We ran PBE on CsRbTi4C2P2 (space group I4mm) and found that its mixing enthalpy with respect to P4mm RbTi2CP and P4mm CsTi2CP is 3.523 meV/atom. When a two-dimensional (2D) nanosheet of LaNbN2Cl2 (space group R3m) (2 layers) is calculated with optB88-vdW (remark: doubtful), the ionization potential (IP) is 7.30 eV. We ran rev-vdW-DF2 on a two-dimensional (2D) nanosheet of ordered MoSe0.5Te1.5 (space group Pmn21) (1 layer) and found that its cleavage energy Ecl is 0.37 J/m². We ran PBEsol on the (100) face of scandium cobalt silicide (ScCo2Si2) (space group I4/mmm) (7.5 Å film) and found that its average nearest-neighbor distance ⟨dNN⟩ is 2.335 Å, its geometric slab thickness excluding atomic radii is 5.882 Å and its shortest interatomic distance is 2.201 Å. When C40 CrSi2 (0001) (10.6 Å film) is calculated with PBEsol (remark: doubtful: it includes the strain energy of another functional's geometry), the surface formation energy is 2.15 J/m². We ran PBEsol on a neutral O vacancy (next to 4 Mg and 2 Zn) in Mg3ZnO4 (space group Cmmm) (under -1% of biaxial strain in the (001) plane ({110} on the underlying cubic axes), 32-atom cell, from the pure elements) and found that its energy of formation is 5.65 eV. When a gallium-for-zinc substitution (Ga_Zn) in zinc tin oxide (ZnSn3O4) (space group I4mm) (1 in 4) is calculated with LDA, the total spin moment ms of the cell is 1 Bohr magnetons and the maximum spin magnetic moment on a single atom is 0.523 Bohr magnetons. When Ba substituting for K in KPd2O3 (space group R-3m) (1 in 8) is calculated with r²SCAN, the calculated largest Eg near the Fermi energy is 0.402 eV and the calculated HOMO-LUMO energy gap ΔEHL is 0.000 eV. When γ-LiAlO2 is calculated with r²SCAN, the hole eff. mass (directional harmonic avg.) is 2.529 m0. When a two-dimensional (2D) nanosheet of ordered Sn0.5Ge0.5Se (space group Pmc21) (1 layer) is calculated with rVV10 (remark: doubtful), the E_vac − E_CBM is 3.85 eV. When the (010) surface of GeSiO4 (space group Cmmm) (9.2 Å film) is calculated with PBEsol, the ionization potential (IP) is 7.56 eV. When the (001) surface of diamond cubic Si (space group Fd-3m) (12.3 Å film, hydrogen-capped) is calculated with PBE, the surface energy γ relative to the bulk crystal and gas-phase H2 is 0.468 J/m². When the neutral nitrogen vacancy (V_N) in hafnium molybdenum nitride (HfMoN2) (space group P3m1) (36-atom cell, from the pure elements) is calculated with PBEsol, the energy of formation is 0.81 eV. We ran HSE06 on a two-dimensional (2D) nanosheet of InSbSe3 (space group C2/m) (1 layer) and found that its E_vac − EF is 5.60 eV. We ran PW91 on the (010) face of beryllium mercury zinc telluride (BeHgZnTe3) (space group Cm) (6.4 Å film) and found that its ionization potential (IP) is 5.27 eV. When the neutral gold vacancy (V_Au) (site 1 of 3) in BaTaAu4Al4 intermetallic (space group P4mm) (30-atom cell, from the pure elements) is calculated with PBE, the energy of formation is -0.60 eV. When the (100) face of palladium nickel gallium arsenide (PdNiGaAs) (space group Pmn21) (7.0 Å film) is calculated with r²SCAN, the E_vac − EF is 4.77 eV. When a two-dimensional (2D) nanosheet of yttrium molybdenum selenide (YMoSe3) (space group P3m1) (2 layers) is calculated with PBE+D3(BJ) (remark: doubtful), the E_vac − EF is 5.96 eV. We ran r2SCAN+rVV10 on a tin-for-bismuth substitution (Sn_Bi) (site 1 of 3) in Bi3SbSe3Te3 (space group P1) (1 in 9) (remark: doubtful: it includes the strain energy of another functional's geometry) and found that its substitution energy is 0.24 eV. When PbSnSeTe (11-20) (space group R3m) (4.4 Å film) is calculated with HSE06@PBE, the calculated band-gap energy is 1.51 eV. When a two-dimensional (2D) nanosheet of SnSeS (space group P1) (1 layer) is calculated with PBE+D3(BJ) (remark: doubtful), the ionization potential (IP) is 6.33 eV. When the (010) face of PtPd2Hg intermetallic (space group C2/m) (5.8 Å film) is calculated with PBE, the E_vac − EF is 4.84 eV. We ran LDA on MgGeAs2 (space group I-42d) (remark: doubtful: it includes the strain energy of another functional's geometry) and found that its enthalpy of formation is -0.24 eV per atom. When FeB-type TiSi (100) (space group Pnma) (6.5 Å film) is calculated with r²SCAN, the ionization potential (IP) is 2.95 eV. We ran PBEsol on ordered CsAuI2.5Cl0.5 (space group I4mm) and found that its enthalpy of formation is -0.94 eV per atom. We ran PBE on TiGeSi2N4O2 (space group P1) (remark: doubtful) and found that its hole eff. mass (directional harmonic avg.) is 2.687 m0. We ran r²SCAN on the (001) face of MnFe6 intermetallic (space group C2/m) (11.3 Å film) (remark: doubtful) and found that its E_vac − EF is 4.22 eV. When a two-dimensional (2D) nanosheet of rhombohedral WS2 (1 layer) is calculated with r2SCAN+rVV10 (remark: doubtful: it includes the strain energy of another functional's geometry), the enthalpy of formation is -0.91 eV per atom. We ran LDA on Zn3CdO4 (space group P-43m) (remark: doubtful: it includes the strain energy of another functional's geometry) and found that its mixing enthalpy with respect to F-43m CdO and F-43m ZnO is 21.58 meV/atom. We ran optB86b-vdW on a sheet of VNbAs2Br2 (remark: doubtful) and found that its E_vac − EF is 4.19 eV. When Si8GeC5Sn2 (space group P3m1) is calculated with r²SCAN, the DOS within ~0.4 eV of EF is 0.205 states/eV per atom. We ran LDA on a two-dimensional (2D) nanosheet of C (space group R-3m) (2 layers) (remark: doubtful) and found that its E_vac − EF is 4.50 eV. In experiments on C (epitaxial graphene on buffer layer, P63/mmc), the work function is 4.28 eV (monolayer, XPEEM photoemission threshold).